DFT (PBE) gives IrNbPtTa₅ (space group Pmm2, No. 25) (under biaxial strain of +1% in the (100) plane) a mean atomic volume of 17.6 Å3/atom.

DFT (PBE) gives Ge₂PbV (space group R3m, No. 160) (remark: not the ground state) a ΔHf of 0.33 eV atom⁻¹.

PET-OMat-S (machine-learned potential) predicts that BrClI₂In₄ (space group Cm, No. 8) (P = 1 GPa) has a mean atomic volume of 33.8 Å3/atom.

DFT (PBE) predicts that B2 PdMn (space group Pm-3m) (remark: not the ground state) has an electronic DOS in a window of about ±0.2 eV centered on the Fermi energy of 0.542 states/eV per atom, an average Fermi velocity of 6.149 10⁵ m/s, a spin polarization P close to the Fermi level of -40.03 %, a maximum site-projected spin moment of 3.972 μ_B, a free-carrier plasma energy averaged over all directions of 6.515 eV and a (ρλ)_avg over directions of 8.470 10⁻¹⁶ Ω m². Experimentally, PdMn (CuAuI type, P4/mmm) has an ordered moment of 4.4 μB (for Mn, 298 K, neutron diffraction).

DFT (PBEsol) gives Cd2ZnTe3 (space group I-4m2) a lattice parameter a of 4.481 angstrom, a c of 19.15 angstrom, a mass density of 5.814 g/cm³ and a mean NN distance of 2.727 angstrom.

DFT (PBE) gives LaIn3 (space group Pm-3m) a mean atomic volume of 27.6 Å3/atom.

PET-OMAD-S (machine-learned potential) gives 4H-germanium (space group P6₃/mmc, No. 194) (under biaxial strain of -2% in the (0001) plane) (remark: without LO-TO splitting) a highest Γ-point phonon frequency of 294 cm⁻¹. As measured, unstrained Ge (Fd-3m) has a highest zone-centre phonon of 301 cm⁻¹ (Raman spectroscopy).

SevenNet-0 (machine-learned potential) gives FeNiPdRh (space group Pmmm, No. 47) (remark: doubtful: it relaxed to a cell whose proportions differ from the given one's by over 8%) a mean atomic volume of 13.3 Å3/atom.

vdW-DF predicts that Ni2InBi (space group Pmm2) (at 4 GPa) has an electronic DOS in a window of about ±0.2 eV centered on the Fermi energy of 0.456 states/eV per atom and an average Fermi velocity of 4.733 10⁵ m/s.

DFT (PBEsol) gives GeO₆Si₂ (space group C2, No. 5) (under biaxial strain of +0.75% in the (001) plane) a mean atomic volume of 13.2 Å3/atom.

DFT (PBEsol) gives MoW (space group Cmmm, No. 65) (under uniaxial strain of +1.6% in the [001] direction) an electronic DOS in a window of about ±0.2 eV centered on the Fermi energy of 0.555 states/eV per atom and an average Fermi velocity of 7.596 10⁵ m/s.

optB88-vdW gives an isolated sheet of vanadium(IV) sulfide a work function φ of 5.73 eV.

DFT (PBEsol) predicts that CGa₂S (space group P3m1, No. 156) has a c of 6.135 angstrom and a mass density of 4.686 g/cm³.

MACE-MPA-0 (machine-learned potential) gives Au₆InSn (space group P4/mmm, No. 123) a C11 of 111.9 GPa, a C12 of 96.38 GPa, a C13 of 96.46 GPa, a C33 of 111.3 GPa and a C44 of -0.95 GPa.

PET-MAD-S 1.6 (machine-learned potential) predicts that MoW₃ (space group Fm3̄m, No. 225) (under biaxial strain of +1% in the (001) plane) has a mean atomic volume of 16.1 Å3/atom.

r2SCAN meta-GGA predicts that PdPtSi₂ (space group Pmc2₁, No. 26) (under uniaxial strain of -2% in the [001] direction) has a longest Pd–X distance (X = first-shell neighbor) of 2.935 angstrom and an avg. transverse strain εT of 0.619 %.

r2SCAN+rVV10 gives CoNiPt₂Si₄ (space group Pm, No. 6) (remark: doubtful: it includes the strain energy of another functional's geometry) a ΔHf of -0.61 eV atom⁻¹.

PET-OMat-S (machine-learned potential) gives Mn4H5 (space group P-42m) (remark: without LO-TO splitting) a highest Γ-point phonon frequency of 1252 cm⁻¹.

PBE+D3(BJ) gives HfSe₄V (space group P2/m, No. 10) (under biaxial strain of -0.75% in the (100) plane) a lattice parameter a of 5.953 angstrom, a b-axis length of 3.506 angstrom, a c of 6.094 angstrom, a mass density of 7.119 g/cm³, a mean NN distance of 2.545 angstrom and a minimum distance from Hf to its nearest neighbors of 2.627 angstrom.

DFT (PBEsol) predicts that Cd₄Mg₃Te₈Zn (space group I4̄m2, No. 119) (P = 1 GPa) has a mean atomic volume of 32.3 Å3/atom.

DFT (PBEsol) predicts that GaPt₂Sb (space group Pmn2₁, No. 31) has a lattice parameter a of 3.824 angstrom, a b-axis length of 6.006 angstrom, a c of 6.158 angstrom, a mass density of 13.66 g/cm³ and a mean NN distance of 2.583 angstrom.

PET-OMat-S (machine-learned potential) predicts that BiO₂SbTe₂ (space group Cmmm, No. 65) (P = 1.5 GPa) has a mean atomic volume of 23.7 Å3/atom.

WC predicts that GeNi₂SiTi₂ (space group P2₁/m, No. 11) (under biaxial strain of +1% in the (010) plane) has a calculated bandgap energy of 0.00 eV.

DFT-LDA gives Mo₃ReS₅Se₃ (space group P3m1, No. 156) (under biaxial strain of -1.6% in the (0001) plane) an electronic DOS in a window of about ±0.4 eV centered on the Fermi energy of 0.253 states/eV per atom.